Q: What does DFT-r2SCAN give for trigonal V₂AcCs₃O₈ (P3̄m1, #164)?
A: The heat of formation is -2.77 eV atom⁻¹.

Task: estimate the DFT-r2SCAN result for hexagonal ZrHfCSe (P6₃mc, #186).
Answer: density of electronic states at ε_F 0.16 per eV per atom

Q: What does DFT-r2SCAN give for the 119Sn Mössbauer effect in orthorhombic SnCa₂N₂ (Cmce, #64)?
A: The isomer shift at Sn nuclei (CaSnO₃ or SnO₂ standard) is 1.65 mm/s, the Mössbauer quadrupole splitting of tin is -1.49 mm/s, the Sn-site V_zz is 17.6 ×10²¹ V/m² and the (V_xx − V_yy)/V_zz at the Sn site is 0.37.

Task: estimate the r2SCAN+rVV10 result for monoclinic PtBaAs₂ (Cm, #8).
Answer: average volume of barium atoms by Bader partitioning 27.4 Å3, average volume of platinum atoms by Bader partitioning 25.6 Å3 and average volume of arsenic atoms by Bader partitioning 25.3 Å3

Task: estimate the DFT-r2SCAN result for LuPO4 (I41/a).
Answer: heat of formation -3.18 eV atom⁻¹
In experiments on LuPO4 (I41/amd), the formation enthalpy is -1956 kJ/mol (powder, 298.15 K, oxide-melt solution calorimetry).

Task: estimate the DFT-HSE06 result for C22H12N4 (P-1).
Answer: computed E_g (direct) 1.11 eV and computed electronic band gap E_g with SOC included 1.09 eV

Task: estimate the r2SCAN+rVV10 result for tetragonal AgBaSb₂ (P4/nmm, #129).
Answer: CIELAB lightness L* 61, CIE a* 22, CIE 1976 b* coordinate 0.00 and C* 22

Q: What does r2SCAN + SOC give for PaI4F (I4/m)?
A: The energy separation of the spin-split valence bands is 0.00 meV, the spin-splitting parameter α of the valence band is 0.00 eV Å, the conduction-band spin splitting Δ_c is 0.00 meV and the linear spin-splitting coefficient of the conduction band is 0.00 eV Å.